When neutral antisite Ga on the Se sublattice (site 1 of 2) in 3R-GaSe (28-atom supercell at +2% (0001) epitaxial strain) is calculated with PBEsol+D3, the calculated widest gap near the Fermi level is 0.802 eV and the calculated gap between filled and empty levels is 0.000 eV. Measurements on undoped GaSe (R3m) find a band gap of 2.0 eV.